Computed values

Calculations on HfRh2Cu in Fm-3m with DFT-LDA yield a density of states within about 0.2 eV of the Fermi level of 0.868 states/eV per atom and a mean Fermi velocity of 2.739 10⁵ m/s.
Calculations on NaLiIn2Te4 in I-4 (+1.5% shear strain between [001] and [100]) with DFT (PBEsol) yield a lowest optical phonon at the zone centre (negative if imaginary) of 30.44 cm⁻¹, a mean electronic relative permittivity of 6.807 and a long-wavelength refractive index (mean over directions) of 2.609.
With r2SCAN meta-GGA, we obtain for Sr4Bi2O in I4mm a formation energy of -1.72 eV/atom.
With HSE06 hybrid DFT, we obtain for Sc2ZnSnO6 in R3 (-1% uniaxial strain along [0001]) a calculated smallest direct gap of 4.890 eV.
Calculations on Cu3 Mo1 Ti4 in P4/mmm, no. 123 (with the lattice vectors of Ti4MoRu3) with HSE12s yield a calculated band gap of 0.00 eV.
Calculations on Zn2PBr in P-4m2 with DFT (PBEsol) yield a shear modulus (Hill average) of 23.12 GPa, a Young's modulus (Hill average) of 60.25 GPa, an elastic constant C11 of 106.4 GPa, an elastic constant C12 of 22.76 GPa and an elastic constant C13 of 36.89 GPa.
With DFT (PBEsol), we obtain for Na2InGaSe4 in I-4 (at 0.5 GPa) a lowest optical phonon at the zone centre (negative if imaginary) of 47.08 cm⁻¹.
With r2SCAN meta-GGA, we obtain for As2 Ga5 N3 in R3m, no. 160 (ε_biax = -2% in the (10-10) plane) a lattice constant c of 42.89 Å, a density of 5.951 g/cm³, a mean distance to the nearest neighbour of 2.048 Å, a shortest distance from N to its first shell of neighbours of 1.915 Å, a longest distance from N to its first shell of neighbours of 2.119 Å and a strain normal to the (10-10) plane of 1.551 %.
Calculations on Ba1 K1 P1 in F-43m, no. 216 with SCAN (remark: doubtful) yield a hole mass (harmonic mean over directions) of 1.334 m_e.
With DFT (PBEsol), we obtain for Au1 Mg1 Zn1 in Pm, no. 6 a bulk modulus of 92 GPa.
Calculations on Ge2 Pt2 Rh1 in P-3m1, no. 164 with vdW-DF3-opt1 yield a volume of 16.4 Å³/atom.
Calculations on ordered Na0.5K0.5In0.5Ga0.5F3 in F-43m, no. 216 (under +3% shear between [001] and [110]) with r2SCAN meta-GGA yield an energy relative to the unstrained cell of 0.506 meV/atom and a shear stress of 0.399 GPa.
Calculations on AgAlSiSe4 in I-4 (-2% uniaxial strain along [001]) with MS-B86bl yield a volume of 25.4 Å³/atom.
Calculations on Bi2Ti4O11 in C2/m (-0.5% uniaxial strain along [010]) with r2SCAN meta-GGA yield a calculated band gap of 2.52 eV. Experiment gives unstrained Bi2Ti4O11 (monoclinic, C2/c) an optical gap of 3.24 eV (powder, UV-Vis diffuse reflectance).
With DFT (PBEsol), we obtain for MgCd4S5 in I-4 a lowest optical phonon at the zone centre (negative if imaginary) of 58.56 cm⁻¹, a mean electronic relative permittivity of 5.751, a mean lattice thermal conductivity at 300 K of 8.327 W/(m K), a lattice thermal conductivity across the c axis at 300 K of 8.602 W/(m K), a lattice thermal conductivity along the c axis at 300 K of 7.778 W/(m K) and a mean lattice thermal conductivity at 300 K with a single isotope of each element of 8.539 W/(m K).
With MS-PBEl, we obtain for Al1 As2 Ga2 Sb1 in Cm, no. 8 an electron effective mass of 0.06 m_e.
Calculations on β-cristobalite-type GeO2 in I-42d (+2% biaxial strain in the (001) plane) with HSE06 hybrid DFT yield a calculated band gap of 5.72 eV. In the lab, unstrained GeO2 (amorphous) shows an optical gap of 5.63 eV.
Calculations on Hf2 N1 S1 in P6_3/mmc, no. 194 with SOGGA yield a formation energy of -1.73 eV/atom.
With DFT (PBEsol), we obtain for SnSi5N8 in Pm a Vickers hardness (empirical estimate) of 13.26 GPa, a longitudinal speed of sound in a polycrystal of 8.786 km/s, a transverse speed of sound in a polycrystal of 4.755 km/s and an elastic Debye temperature of 703.3 K.
With r²SCAN+rVV10, we obtain for Ca1 Cd2 Te5 Zn2 in R3m, no. 160 (-1.5% [0001] uniaxial strain) an energy relative to the unstrained cell of 1.400 meV/atom and a uniaxial stress, positive in tension of -0.884 GPa.
With optB88-vdW, we obtain for beta-NaFeO2-type MgSiN2 a formation energy of -1.49 eV/atom.
Calculations on La5Ag in P4/mmm with HSE12s yield a calculated band gap of 0.00 eV.
Calculations on C1 S2 in Pa-3, no. 205 with r²SCAN+D3(BJ) yield a lowest optical phonon at the zone centre (negative if imaginary) of 41.32 cm⁻¹.
With DD-r²SCANH, we obtain for Ag1 Cd1 La1 P2 in P3m1, no. 156 a calculated smallest direct gap of 1.615 eV.
With DFT (PBEsol), we obtain for Co1 In1 Mn2 in F-43m, no. 216 (ε_biax = -1.5% in the (111) plane, all other strains zero) (remark: not the ground state; without LO-TO splitting) a highest zone-center phonon of 269 cm-1.
Calculations on In4Al4P3As5 in Cm with r2SCAN meta-GGA yield a lattice constant a of 13.60 Å, a lattice constant b of 4.099 Å, a lattice constant c of 14.27 Å, a density of 4.386 g/cm³, a mean distance to the nearest neighbour of 2.469 Å and a β of the conventional cell of 100.1 °.
With r2SCAN meta-GGA, we obtain for Al1 Fe1 O4 in P2_1/c, no. 14 (remark: not the ground state; doubtful: so small a gap may close between the k-points) a calculated band gap of 0.04 eV.
Calculations on C2 N1 V3 in Immm, no. 71 with HISS yield a volume of 8.5 Å³/atom.
Calculations on Ga2SiS in I-42d (+1% uniaxial strain along [100]) with DFT (PBEsol) yield an energy relative to the unstrained cell of 0.422 meV/atom and a uniaxial stress, positive in tension of 0.642 GPa.
Calculations on cubic GaSb (ε_biax = +1.5% in the (110) plane) with r2SCAN meta-GGA yield a density of 5.393 g/cm³, a mean distance to the nearest neighbour of 2.666 Å, a shortest distance from Ga to its first shell of neighbours of 2.666 Å, a longest distance from Ga to its first shell of neighbours of 2.685 Å and a strain normal to the (110) plane of -0.722 %. When unstrained GaSb (zincblende, F-43m) is measured, the density is 5.614 g/cm³.
Calculations on Ge1 Mo1 Si3 V1 in Cm, no. 8 with HSE12 yield a calculated band gap of 0.00 eV.
Calculations on Bi4 Ge1 Te7 in P-3m1, no. 164 (ε = -2.4% along [11-20], all other strain components zero) with GW (G₀W₀@PBEsol) yield a calculated smallest direct gap of 0.724 eV. Experiment gives unstrained Bi4 Ge1 Te7 (P-3m1) a band gap of 0.21 eV (powder, temperature dependence of resistivity in the intrinsic region).